Benchmark for LaAl3 (P63/mmc)

### Lattice constant a
| source | value | notes |
|---|---|---|
| measured | 6.667 Å | hexagonal, precipitate in Ti alloy |
| measured | 6.662 Å | powder, X-ray diffraction |
| DFT (r2SCAN) | 5.018 Å | calculated |

### Formation energy
| source | value | notes |
|---|---|---|
| measured | -176 kJ/mol, or -0.456 eV/atom | formation enthalpy, powder, direct calorimetry |
| PET-OMat-S (machine-learned potential) | 0.174 eV/atom | calculated |

### Density
| source | value | notes |
|---|---|---|
| measured | 4.12 g/cm³ | X-ray density |
| DFT (r2SCAN) | 3.676 g/cm³ | calculated |

### Lattice constant c
| source | value | notes |
|---|---|---|
| measured | 4.616 Å | hexagonal, precipitate in Ti alloy |
| measured | 4.609 Å | hexagonal, Mg3Cd type |
| DFT (r2SCAN) | 9.109 Å | calculated |